Fr3Na2AgSbP (R3m) was studied in PET-MAD-S 1.6 (machine-learned potential), where its volume equals 36.5 Å³/atom.
Within HSE06, Nb1 Pd12 Sb2 Zr1 (I4/mmm) is found to have a volume of 15.8 Å³/atom.
Within r2SCAN, Al4 Ge1 Ni5 (P4/mmm) is found to have a volume of 11.9 Å³/atom.
Al1 La1 O1 Si1 (P6₃mc) (at a pressure of 5 GPa) was studied in r2SCAN, where its volume equals 18.8 Å³/atom.
ordered Hg₀.₂Zn₀.₈Te (R3m) was studied in PBEsol, where its volume equals 29.2 Å³/atom.
Within PBEsol, La4 Ni1 O8 (Cmmm) is found to have a volume of 13.4 Å³/atom.
Ga2 O1 S5 Si2 (Cm) was studied in r2SCAN, where its volume equals 18.2 Å³/atom.
Within r2SCAN+SOC, Nb2NiBi (P21/m) is found to have a volume of 18.3 Å³/atom.
Ti2Pd2AlSb (Ama2) (at 2.5 GPa) was studied in r2SCAN, where its volume equals 18.4 Å³/atom.
beta-Mn-type Mo₃Al₂C (+1.6% uniaxial strain parallel to [111]) was studied in PET-MAD-S 1.6 (machine-learned potential), where its volume equals 13.5 Å³/atom.
Within HSE06+D3(BJ), naphthalene (C₁₀H₈) (at a pressure of 1 GPa) is found to have a volume of 8.5 Å³/atom. Experimentally, C10H8 (P21/c) at ambient pressure has a volume of 9.51 Å³/atom (293 K, diffraction).
Within AM05, Ge2HgS2Te (P-3m1) is found to have a volume of 21.9 Å³/atom.
Au2N4TeSe (P-1) (P-1 order with 67% unlike pairs) was studied in PET-OMat-S+D3(BJ) (machine-learned potential) (remark: doubtful: it relaxed to a cell whose proportions differ from the given one's by over 8%), where its volume equals 25.3 Å³/atom.
Within HSE06, In1 Sb2 Zn2 (I4/mmm) (+1.2% (110) biaxial strain) is found to have a volume of 25.8 Å³/atom.
Within PET-OMAD-S (machine-learned potential), Hf2W7 (P-3m1) (-3% biaxial strain in the (0001) plane) is found to have a volume of 16.1 Å³/atom.
C2H12N12O4 (C2/c) (at 3 GPa) was studied in HSE06+D3, where its volume equals 8.3 Å³/atom. As measured, C2H12N12O4 (C2/c) at ambient pressure has a volume of 9.21 Å³/atom (173 K, diffraction).